Calculated properties

Within PBEsol, monoclinic Pd2Co3 (space group C2/m, no. 12) is found to have an E_form of 0.08 eV/atom.

Within PBEsol, Li2GeMoO6 (space group R-3) (at 2 GPa) is found to have a cell volume per atom of 9.4 A^3/atom.

Within PBEsol, CdAl2Se2Te2 (space group C2) (-1.5% biaxial strain in the (001) plane) is found to have a CBM effective mass of 0.19 m_e.

Within LDA, monoclinic RuAg3Co2 (space group P2/m, no. 10) is found to have a cell volume per atom of 13.8 A^3/atom.

Within LDA, a 2D slab of PbO (+1.5% biaxial strain in its plane) is found to have an electron affinity (EA) of 2.36 eV.

Within PET-OMat-S (machine-learned potential), B1 ScN is found to have a bulk modulus B0 of 196 GPa. In the lab, it shows a bulk modulus of 221 GPa (powder, synchrotron XRD in a diamond anvil cell to 53.9 GPa).

PdPt2NiSi4 (space group Pm) was studied in MACE-MPA-0 (machine-learned potential), where its cell volume per atom equals 14.4 A^3/atom.

Within WC, hexagonal SnBaGe3O9 (space group P-6c2, no. 188) (at 16 GPa) is found to have a hole effective mass (harmonic mean over directions) of 2.916 m_e.

Within PBE, hexagonal Ti3SeS2 (space group P-6m2, no. 187) (+0.5% uniaxial strain along [0001]) (remark: doubtful) is found to have a density of states N(E) averaged over approximately EF ± 0.2 eV of 0.221 states/eV per atom.

rhombohedral ordered PbZr0.5Ti0.5O3 (space group R3m, no. 160) was studied in PBEsol, where its cell volume per atom equals 13.3 A^3/atom.

Within PBE+D3(BJ), rhombohedral ordered In0.75Ga0.25Se0.5S0.5 (space group R3m, no. 160) (+2% biaxial strain in the (0001) plane) is found to have a cell volume per atom of 27.1 A^3/atom.

Within PET-OMAD-S (machine-learned potential), tetragonal Zr3NbO8 (space group I4/mmm, no. 139) (at 6 GPa) is found to have a cell volume per atom of 10.4 A^3/atom.

Within PBE, cubic AuYNa2I6 (space group Fm-3m, no. 225) is found to have a cell volume per atom of 43.4 A^3/atom.

monoclinic HfCaRb2Se4 (space group C2/m, no. 12) (+3.6% uniaxial strain along [100]) was studied in PBEsol, where its cell volume per atom equals 28.9 A^3/atom.

bcc Th was studied in LDA, where its density of states N(E) averaged over approximately EF ± 0.2 eV equals 1.491 states/eV per atom, its ⟨vF⟩ equals 5.431 10⁵ m/s and its energy relative to fcc equals 129.1 meV per atom.

Ga2B3N3Sb2 (space group Cm) was studied in PET-MAD-S 1.6 (machine-learned potential), where its E_form equals 0.02 eV/atom.

Within AM05, monoclinic Al4Ni3 (space group C2/m, no. 12) is found to have a density of states N(E) averaged over approximately EF ± 0.2 eV of 0.258 states/eV per atom.

cubic Ni2CoRu (space group F-43m, no. 216) was studied in PET-OMat-S (machine-learned potential), where its cell volume per atom equals 11.9 A^3/atom.

Within PBE, a 2D slab of NbGaS4 is found to have a work function φ of 6.03 eV.

Within PBE+D3(BJ), monoclinic PtZrSe4 (space group P2/c, no. 13) (+1% biaxial strain in the (100) plane) is found to have an energy relative to the unstrained structure of 1.494 meV per atom and a ⟨σ∥⟩ (tension positive) of 1.051 GPa.

Within r2SCAN, pyrochlore Re2Cd2O7 is found to have a net magnetization of 0.36 μB per atom.

rhombohedral ordered ScIn0.5Ga0.5O3 (space group R3, no. 146) (-1.5% biaxial strain in the (10-10) plane) was studied in PBE, where its CBM effective mass equals 0.44 m_e.

Within PBE, monoclinic Cu7InO4 (space group P2/m, no. 10) (+3% biaxial strain in the (100) plane) is found to have a largest Cu–ligand distance in the first coordination shell of 1.906 Å and a strain perpendicular to the (100) plane of -5.031 %.

Within PBEsol, B2 ZnTi (-0.8% biaxial strain in the (001) plane) is found to have a density ρ of 6.347 g/cm^3, a mean nearest-neighbor separation of 2.680 Å, a distance from zinc to the closest atom in its first coordination shell of 2.680 Å and a largest Zn–ligand distance in the first coordination shell of 2.680 Å.